{"formula": "pyrochlore Ta2Cd2O7", "experiment": "band gap 3.35 eV", "xc": "HSE06", "calculated direct gap Eg^dir [eV]": 4.09, "calculated band gap with SOC [eV]": 3.62}
{"formula": "orthorhombic GaCuBaNa2Si3", "sg": "No. 31", "xc": "r²SCANh", "calculated direct gap Eg^dir [eV]": 0.95, "calculated band gap with SOC [eV]": 0.87, "ρ [g/cc]": 3.52, "energy relative to the most stable decomposition products [meV atom⁻¹]": 20}
{"formula": "orthorhombic ordered In0.5Ga0.5N", "sg": "No. 33", "experiment": "In0.5Ga0.5N (alloy, wurtzite, P63mc): band gap 1.75 eV (film, 295 K, optical absorption)", "xc": "HSE06", "calculated direct gap Eg^dir [eV]": 1.72, "calculated band gap with SOC [eV]": 1.72}
{"formula": "triclinic Ca20Si8O42C3", "sg": "No. 1", "xc": "HSE06", "calculated direct gap Eg^dir [eV]": 5.13}
{"formula": "triclinic AgBi2TaO10Te2", "sg": "No. 2", "xc": "HSE06", "calculated direct gap Eg^dir [eV]": 3.76, "ρ [g/cc]": 7.83}
{"formula": "cubic antiperovskite Mg3SbN", "experiment": "Mg3SbN (Pm-3m): smallest direct gap 1.3 eV (film, 295 K, optical absorption onset)", "xc": "HSE06", "calculated direct gap Eg^dir [eV]": 1.56, "calculated band gap with SOC [eV]": 1.25}
{"formula": "tetragonal MgCu2SiS4", "sg": "No. 82", "experiment": "MgCu2SiS4 (orthorhombic, Pmn21): band gap 3.2 eV; MgCu2SiS4 (phase not stated): density 3.392 g/cm³ (X-ray density, orthorhombic)", "xc": "HSE06", "calculated direct gap Eg^dir [eV]": 3.17, "ρ [g/cc]": 3.36, "energy relative to the most stable decomposition products [meV atom⁻¹]": 10}
{"formula": "GaAlSb2", "sg": "P-4m2", "xc": "r²SCAN+rVV10", "calculated direct gap Eg^dir [eV]": 1.07}
{"formula": "Tl3BeCl5", "sg": "I4/mcm", "xc": "HSE06", "calculated direct gap Eg^dir [eV]": 4.52, "calculated band gap with SOC [eV]": 4.17}
{"formula": "orthorhombic Hf2N2Te", "sg": "No. 71", "xc": "HSEsol", "calculated direct gap Eg^dir [eV]": 1.53, "calculated band gap with SOC [eV]": 1.28, "ρ [g/cc]": 9.09, "energy relative to the most stable decomposition products [meV atom⁻¹]": 19}
{"formula": "inverse perovskite Ba3GeO", "sg": "No. 62", "experiment": "optical gap 0.58 eV (at an unstated temperature, by diffuse reflectance, on a polycrystal), band gap 0.58 eV (orthorhombic inverse perovskite, ceramic, 300 K, diffuse reflectance)", "xc": "HSE06", "calculated direct gap Eg^dir [eV]": 0.59, "calculated band gap with SOC [eV]": 0.57}
{"formula": "CaHg2O2", "sg": "C2/c", "xc": "HSE06", "calculated direct gap Eg^dir [eV]": 2.46}
{"formula": "Ge5O(AsO4)6", "sg": "R-3", "xc": "HSE06", "calculated direct gap Eg^dir [eV]": 4.81}
{"formula": "Li2VS2", "sg": "P-3m1", "xc": "HSE06", "calculated direct gap Eg^dir [eV]": 3.74}
{"formula": "trigonal ReHfCsN4", "sg": "No. 147", "xc": "HSE06", "calculated direct gap Eg^dir [eV]": 2.97}
{"formula": "hexagonal MoS2", "sg": "No. 194", "experiment": "density 5.05 g/cm³ (molybdenite, calculated from X-ray cell)", "xc": "HSE06+D3", "calculated direct gap Eg^dir [eV]": 2.27, "ρ [g/cc]": 5.33, "energy relative to the most stable decomposition products [meV atom⁻¹]": -258}
{"formula": "tetragonal MgSe", "sg": "No. 136", "experiment": "MgSe (zinc blende, F-43m): band gap 4.05 eV (300 K); MgSe (zincblende, F-43m): band gap 4.0 eV", "xc": "HSE06", "calculated direct gap Eg^dir [eV]": 3.63, "calculated band gap with SOC [eV]": 3.56}
{"formula": "Sr4Sb2O", "sg": "I-42d", "xc": "revTPSS", "calculated direct gap Eg^dir [eV]": 0.54}
{"formula": "rhombohedral CdTeI6", "sg": "No. 146", "xc": "HSE06", "calculated direct gap Eg^dir [eV]": 2.56, "calculated band gap with SOC [eV]": 2.00}
{"formula": "monoclinic AlMgYGeO6", "sg": "No. 14", "xc": "HSE06", "calculated direct gap Eg^dir [eV]": 5.55, "calculated band gap with SOC [eV]": 5.55}
{"formula": "cubic MoV2O7", "sg": "No. 198", "xc": "r²SCAN+U", "calculated direct gap Eg^dir [eV]": 1.04}
{"formula": "monoclinic Be2Zn2CdS5", "sg": "No. 5", "xc": "HSE06", "calculated direct gap Eg^dir [eV]": 3.95}
{"formula": "NaTeO3", "sg": "P21/c", "xc": "HSE06", "calculated direct gap Eg^dir [eV]": 2.43, "calculated band gap with SOC [eV]": 1.53}
{"formula": "tetragonal WLa2O6", "sg": "No. 142", "xc": "HSE06", "calculated direct gap Eg^dir [eV]": 4.92, "calculated band gap with SOC [eV]": 4.77, "ρ [g/cc]": 6.85, "energy relative to the most stable decomposition products [meV atom⁻¹]": 25}